Li2MgI4 (Cmmm), neutral Li vacancy, 42-atom cell, from the pure elements by r2SCAN meta-GGA -> energy of formation 3.57 eV
YVO4 (I41/amd), Sn substituting for V, 1 in 6 by OFR2 (remark: doubtful: it includes the strain energy of another functional's geometry) -> energy of substitution 7.03 eV
Hf4CuSi (P4/mcc) by optB88-vdW -> density of states within about 0.4 eV of the Fermi energy 0.965 states/eV per atom
AgCl<sub>3</sub>Mg (No. 162), Cu-on-Mg substitution (CuMg), 1 out of 6 by r2SCAN meta-GGA -> energy of substitution 4.51 eV
C<sub>2</sub>HfN<sub>2</sub>Ti<sub>3</sub> (No. 166), S-on-N substitution (SN), 1 out of 8 by DFT (PBEsol) -> density of states within about 0.4 eV of the Fermi energy 0.321 states/eV per atom
Al<sub>2</sub>CuNi<sub>2</sub> (No. 160) by EAM (force field) (remark: doubtful: it relaxed to a cell whose proportions differ from the given one's by over 8%) -> cell volume per atom 13.4 A^3/atom
ordered Mg<sub>0.625</sub>Zn<sub>0.375</sub>O (No. 10), Ga-on-Mg substitution (GaMg) (site 3 of 3), 1 out of 10 by r2SCAN-L -> calculated width of the largest electronic gap close to E<sub>F</sub> 2.662 eV, calculated E<sub>LUMO</sub> − E<sub>HOMO</sub> 0.000 eV
(10-10) hexagonal cobalt(II) sulfide surface, 8.6 Å thick by r2SCAN meta-GGA -> average nearest-neighbor distance 2.238 angstrom, z<sub>max</sub> − z<sub>min</sub> of the slab's atomic positions 7.473 angstrom, separation of the closest pair of atoms 2.187 angstrom
Ag<sub>6</sub>CaY<sub>2</sub> (No. 191) by r2SCAN+D3(BJ)-ATM -> density of states within about 0.4 eV of the Fermi energy 0.560 states/eV per atom
(10-11) hexagonal zinc metatitanate surface, 12.5 Å thick by HSE06 hybrid DFT -> calculated lowest direct bandgap 4.717 eV; vs measured: bulk ZnTiO3 (R-3): band gap 3.1 eV
CdCu<sub>2</sub>GeS<sub>3</sub>Se (No. 8) by MACE-MPA-0 (machine-learned potential) -> K<sub>0</sub> 62 GPa
(100) ordered BaSe<sub>0.8</sub>Te<sub>0.2</sub> surface (No. 71), 9.4 Å thick by r2SCAN+D3(BJ)-ATM (remark: doubtful: it includes the strain energy of another functional's geometry) -> surface energy σ 0.71 J m-2
Na2SiTeO6 (R3) by HSE06 hybrid DFT -> length of lattice vector a 4.974 angstrom, c lattice constant 15.99 angstrom
BrCs<sub>2</sub>I<sub>4</sub>Tl<sub>3</sub> (No. 12) by DFT (PBEsol) -> hole effective mass (harmonic mean over directions) 0.753 mₑ, mixing energy relative to Cs<sub>2</sub>Tl<sub>3</sub>I<sub>5</sub> and Cs<sub>2</sub>Tl<sub>3</sub>Br<sub>5</sub> in the C2/m structure -1.799 meV/atom
CdHgSe<sub>3</sub>TeZn<sub>2</sub> (No. 8) by Stillinger-Weber (force field) -> K<sub>0</sub> 60 GPa
(110) ordered Ga<sub>0.5</sub>In<sub>0.5</sub>As surface (No. 26), 3.6 Å thick by r2SCAN meta-GGA -> IP 5.41 eV
CGeSiSn (No. 25) by DFT (PBEsol) -> cell volume per atom 18.2 A^3/atom
WSnS2Te2 (Cm), sheet, 3 layers by rVV10 -> density of states within about 0.2 eV of the Fermi energy 0.461 states/eV per atom
Cs2N3Br (P4/mbm) by r2SCAN meta-GGA -> conduction-band effective mass 0.71 mₑ
CoGa<sub>4</sub>Sc<sub>5</sub> (No. 123) by DFT (PBEsol) -> lowest optical phonon frequency at Γ (imaginary shown as negative) 64.53 cm^-1
Hf<sub>2</sub>S (dihafnium sulfide) (No. 164), (11-20) facet, 10.3 Å thick by HSE06 hybrid DFT (remark: doubtful: it includes the strain energy of another functional's geometry) -> surface energy σ 1.90 J m-2
(100) Br<sub>5</sub>Cs<sub>2</sub>Ni surface (No. 107), 18.8 Å thick by r2SCAN meta-GGA -> conduction band minimum below the vacuum level 5.75 eV
Nb<sub>5</sub>Ta<sub>2</sub>, slab model of the (0001) surface, thickness ≈ 13 Å, indexed as {111} in the underlying cubic cell, Ti substituted for the outermost Ta by HISS -> work function Φ 3.50 eV
KAt (Fm-3m), (110) surface, 12.7 Å film by TM -> surface energy σ 0.22 J m-2
(100) MgScY surface (No. 129), 6.7 Å thick by DFT (PBEsol) -> density of states within about 0.2 eV of the Fermi energy 1.565 states/eV per atom
Pt<sub>2</sub>S<sub>3</sub> (platinum sesquisulfide) (No. 12), P-on-S substitution (PS) (site 3 of 3), 1 out of 18 by HSE06+D3(BJ) -> density of states within about 0.4 eV of the Fermi energy 0.169 states/eV per atom
(100) beta-lead dioxide surface, 5.0 Å thick by r2SCAN meta-GGA -> surface energy σ 0.96 J m-2
N<sub>10</sub>Ta<sub>5</sub>V (No. 38) by r2SCAN meta-GGA (remark: doubtful: the cell and its end members may not have kept one structure) -> mixing energy relative to Ta<sub>3</sub>N<sub>5</sub> and V<sub>3</sub>N<sub>5</sub> in the Cmcm structure 38.86 meV/atom
(010) CaMg<sub>5</sub>Sn<sub>6</sub> surface (No. 12), 14.3 Å thick by HSE06 hybrid DFT (remark: doubtful: it includes the strain energy of another functional's geometry) -> surface energy σ 0.52 J m-2
Ag6TaNbS8 (P-4m2), neutral S vacancy (next to 3 Ag and 1 Nb), 32-atom cell, from the pure elements by MACE-MPA-0 (machine-learned potential) -> energy of formation 2.59 eV
rock-salt chromium nitride by SCAN+rVV10 (remark: not the ground state) -> density of states within about 0.4 eV of the Fermi energy 0.373 states/eV per atom, spin polarization near the Fermi level 82.82 %, largest single-site spin moment (m<sub>max</sub>) 2.806 μB; vs measured: ordered moment 2.4 μB (for Cr, in the orthorhombic phase below the Néel point, by neutron diffraction)
orthorhombic CuGeO3 (Pmma) by r2SCAN+D3(BJ) (remark: not the ground state) -> largest single-site spin moment (m<sub>max</sub>) 0.713 μB